With DFT (PBEsol), we obtain for Sr3V2O8 in C2/m (on the lattice of Ca3V2O8) (remark: doubtful: two programs disagree under PBEsol) an orientationally averaged effective hole mass (harmonic average) of 2.249 mₑ.
With DFT (PBEsol), we obtain for RbKCuP in P2₁/m a ΔE_f of -0.30 eV atom⁻¹.
With PBEsol+D3(BJ), we obtain for MgCd₃Zn₂Se₆ in Cm (remark: doubtful: it includes the strain energy of another functional's geometry) a ΔE_f of -0.59 eV atom⁻¹.
Calculations on MgHfNi₄ in F4̄3m with LDA (VWN) yield a density of states N(E) averaged over approximately E_F ± 0.2 eV of 0.687 states/eV per atom.
Calculations on Os4IrCoSi2 in P-4m2 with r2SCAN meta-GGA yield a ΔE_f of 0.06 eV atom⁻¹.
With DFT (PBEsol), we obtain for MnRh₂S₄ in Fd3̄m an electron band mass of 0.47 mₑ.
Calculations on infinite-layer CaCuO₂ (+1.8% shear, axes [001] and [100]) with MACE-MPA-0 (machine-learned potential) yield an E_strained − E_unstrained of 0.498 meV atom⁻¹ and a shear stress τ of 0.732 GPa.
With r2SCAN+SOC, we obtain for Ti2ReS3Se3 in Cm (on the lattice of Hf2ReS3Se3) a density of states N(E) averaged over approximately E_F ± 0.2 eV of 0.249 states/eV per atom.
With r2SCAN meta-GGA, we obtain for Mg₄La₂AuAg in Amm2 (Amm2 configuration, 67% heteroatomic pairs) a mean atomic volume of 24.9 A^3/atom.
With HSE06 hybrid DFT, we obtain for Pb₃CdSe₄ in I4/mmm (I4mm site ordering) (remark: doubtful: it includes the strain energy of another functional's geometry) an energy relative to the ordered P4/mmm structure of 4.158 meV atom⁻¹.
Measurements on unstrained As2Te3 (C2/m) find a volume of 28.47 Å³/atom (diffraction). Calculations on beta-As₂Te₃ in R3̄m (under biaxial strain of +2.25% in the (0001) plane) with rev-vdW-DF2 yield a mean atomic volume of 28.6 A^3/atom.
Calculations on LaFCl2 in R3m with HSE06+D3 (remark: doubtful: two programs disagree under rev-vdW-DF2) yield a length of lattice vector c of 19.59 Å.